ordered Cd$_{0.5}$Hg$_{0.25}$Zn$_{0.25}$Te [#8] (+1.5% shear strain between [001] and [010]) was studied in WC, where its computed band gap E$_g$ equals 0.35 eV.

C$_{27}$H$_{20}$OSe$_2$ [#2] was studied in M06-HF, where its computed minimum direct band gap equals 7.109 eV.

Within MACE-MPA-0 (machine-learned potential), Mo$_4$AuGeC$_2$ [#187] is found to have a polycrystalline shear modulus in the Voigt-Reuss-Hill approximation of 68.34 GPa, a Hill-averaged Young's modulus of 182.7 GPa, a second-order elastic constant C$_{11}$ of 275.0 GPa, a second-order elastic constant C$_{12}$ of 130.2 GPa, a second-order elastic constant C$_{13}$ of 153.1 GPa and a second-order elastic constant C$_{33}$ of 257.8 GPa.

ScGe$_2$ [#12] was studied in SCAN+rVV10, where its D(E) averaged from about 0.2 eV below to about 0.2 eV above E$_F$ equals 0.294 states/eV per atom.

MnGeSe$_4$ [#10] (spins alternating (010) planes) was studied in HSE06 hybrid DFT, where its maximum atom-resolved spin moment equals 3.491 Bohr magnetons.

ordered AlP$_{0.2}$As$_{0.8}$ [#44] was studied in optB88-vdW, where its volume per atom equals 23.0 Å³ per atom.

Within GGA-PBEsol, CsHTe [#11] is found to have a computed minimum direct band gap of 2.384 eV.

Within DSH, BeP$_2$ [#14] is found to have a computed band gap E$_g$ of 1.81 eV.

Within HSE06 hybrid DFT, ordered In$_{0.25}$Ga$_{0.75}$P$_{0.25}$As$_{0.5}$Sb$_{0.25}$ [#1] is found to have a computed band gap E$_g$ of 0.91 eV.

Within GGA-PBEsol, Ti4NbW3Cu4 [Fmm2] is found to have a D(E) averaged from about 0.4 eV below to about 0.4 eV above E$_F$ of 0.662 states/eV per atom.

Within revTPSS, BaRuPF [P4/nmm] (+1% uniaxial strain along [100]) is found to have a D(E) averaged from about 0.2 eV below to about 0.2 eV above E$_F$ of 0.295 states/eV per atom.

Cd$_2$FeO$_3$Cl [#129] was studied in r²SCAN+D3(BJ), where its magnetization M equals 0.68 Bohr magnetons per atom.

Within r2SCAN meta-GGA, CaPbTeO6 [P312] is found to have a heat of formation of -1.69 eV atom⁻¹.

Within r2SCAN meta-GGA, Cu8AgAu [P2/m] is found to have an elastic Debye temperature θ$_D$ of 300.4 K.

Within PET-MAD-S 1.6 (machine-learned potential), Ru$_2$AgSn$_4$ [#166] is found to have a softest optical mode frequency at q = 0 (negative if unstable) of 70.40 cm⁻¹.

C₁₂H₁₆Cl₂AuN₄O₈ [P1̄, No. 2] was studied in HSE06+D3(BJ), where its D(E) averaged from about 0.4 eV below to about 0.4 eV above E$_F$ equals 0.066 states/eV per atom.

InGaMgO$_4$ [#160] (-1.6% biaxial strain in the (0001) plane) was studied in PET-OMAD-S+D3(BJ) (machine-learned potential), where its volume per atom equals 11.3 Å³ per atom.

Within rVV10, C$_4$H$_5$BrClN$_3$ [#2] is found to have a volume per atom of 11.8 Å³ per atom. Experiment gives it a volume of 11.97 Å³/atom (158 K, diffraction).

Within GGA-PBEsol, MnNi$_5$Zn$_6$ [#71] is found to have a softest optical mode frequency at q = 0 (negative if unstable) of 107.5 cm⁻¹.

Within HSE06 hybrid DFT, CuPt [#51] is found to have a heat of formation of -0.16 eV atom⁻¹.

SrO [#194] (+2% biaxial strain in the (11-20) plane) was studied in HSE06 hybrid DFT, where its lattice strain Δd/d$_0$ of the (11$\bar{2}$0) planes equals -1.112 %.

LaCoSn [#129] was studied in MACE-MPA-0 (machine-learned potential), where its polycrystalline shear modulus in the Voigt-Reuss-Hill approximation equals 24.88 GPa, its Hill-averaged Young's modulus equals 64.85 GPa, its second-order elastic constant C$_{11}$ equals 99.58 GPa, its second-order elastic constant C$_{12}$ equals 36.51 GPa, its second-order elastic constant C$_{13}$ equals 32.10 GPa and its second-order elastic constant C$_{33}$ equals 94.18 GPa.

TiFe$_2$Al [#225] was studied in DFT-LDA, where its computed band gap E$_g$ equals 0.00 eV.

HfPt$_3$Si$_4$ [#6] was studied in PET-OMat-S (machine-learned potential), where its bulk modulus K equals 151 GPa.